Computed values

We ran DFT (PBEsol) on the tetragonal intermetallic CuZnAl4(100) surface (I422, no. 97) (6.1-Å-thick slab) and found that its density of states within about 0.2 eV of the Fermi level is 0.256 states/eV per atom.

When the (10-10) surface plane of rhombohedral sodium lithium iodide (Na3LiI4) (R-3m, no. 166) (5.2-Å-thick slab) is calculated with WC, the ionization potential is 5.56 eV.

We ran PBEsol+D3 on orthorhombic In2PBr (Pmn2_1, no. 31) (remark: doubtful: the k-points may have missed a band edge, or a crossing of bands) and found that its calculated band gap is 0.26 eV.

When orthorhombic intermetallic Fe3PtNi2 (Cmmm, no. 65) is calculated with DFT-LDA (remark: doubtful: it includes the strain energy of another functional's geometry), the formation energy is -0.04 eV per atom.

When tetragonal In5P2As2Sb (I-4m2, no. 119) is calculated with MACE-MPA-0+D3(BJ) (machine-learned potential) (remark: without LO-TO splitting), the highest zone-center phonon frequency is 307 cm⁻¹.

We ran DFT (PBE) on monoclinic Sc3HfZr2FeTe2 (Pm, no. 6) (remark: doubtful) and found that its density of states within about 0.4 eV of the Fermi level is 0.940 states/eV per atom and its energy of mixing from Sc3Zr3FeTe2 and Sc3Hf3FeTe2 in the Amm2 structure is -10.05 meV/atom.

When a freestanding sheet of monoclinic CuGaSTe (Pm, no. 6) (1 ML) is calculated with DFT-LDA (remark: doubtful), the work function is 5.06 eV.

When neutral manganese on the selenium site in rhombohedral manganese selenide (R-3m, no. 166) (supercell size: 28 atoms) is calculated with TPSS, the calculated widest gap near the Fermi level is 0.319 eV and the calculated gap between filled and empty levels is 0.319 eV. When undoped MnSe (NaCl type, Fm-3m) is measured, the band gap is 2.5 eV.

We ran PET-OMat-S (machine-learned potential) on orthorhombic intermetallic CaBi2 (Cmcm, no. 63) and found that its volume is 31.6 Å³ per atom. Experiment gives CaBi2 (Cmcm) a volume of 30.82 Å³/atom (diffraction).

When a freestanding sheet of monoclinic tin platinum selenide (SnPtSe4) (P2/c, no. 13) (number of layers: 2) is calculated with rev-vdW-DF2, the ionization potential is 5.86 eV.

We ran r2SCAN meta-GGA on the B31 nickel monosilicide(001) surface (5.6-Å-thick slab) and found that its density of states within about 0.2 eV of the Fermi level is 0.561 states/eV per atom.

We ran DFT-LDA on the tetragonal intermetallic FeCoNi(100) surface (I4mm, no. 107) (4.9-Å-thick slab) (remark: doubtful: it includes the strain energy of another functional's geometry) and found that its surface energy is 3.41 J/m².